First-principles data

tetragonal boron thiophosphate [I-4] / PBE / formation energy -0.27 eV/atom
rock-salt zinc telluride [Fm-3m] / PBEsol / formation energy -0.16 eV/atom; vs experiment: ZnTe (F-43m): formation enthalpy -120 kJ/mol (298 K, thermochemical tables)
tetragonal NiCuAl2 [P4/mmm] / PBE / formation energy -0.44 eV/atom
cubic HgZnP [F-43m] / r2SCAN / formation energy 0.32 eV/atom
CsCl-type ruthenium monosilicide / PBEsol / formation energy -0.72 eV/atom; vs experiment: RuSi (phase not stated): formation enthalpy -15.9 kcal/mol, or -0.345 eV/atom (298 K)
orthorhombic VTiSi4 [F222] / optB88-vdW / formation energy -0.38 eV/atom
monoclinic B6Sb5As [Cm] / PET-OMAD-S (machine-learned potential) / formation energy 0.32 eV/atom
trigonal TiZr2N3 [P-3m1] / PET-OMat-S (machine-learned potential) / formation energy -1.77 eV/atom
trigonal CaCd2P2 [P-3m1] / r2SCAN / formation energy -0.72 eV/atom
tetragonal Hf2Ir [I4/mcm] / PBEsol / formation energy -0.71 eV/atom
osbornite (titanium mononitride) / r2SCAN / formation energy -1.95 eV/atom; vs experiment: formation enthalpy -336.07 kJ/mol (298 K)
rock-salt strontium sulphide [Fm-3m] / r2SCAN+D3(BJ) / formation energy -2.55 eV/atom; vs experiment: formation enthalpy -108.1 kcal/mol (NaCl type)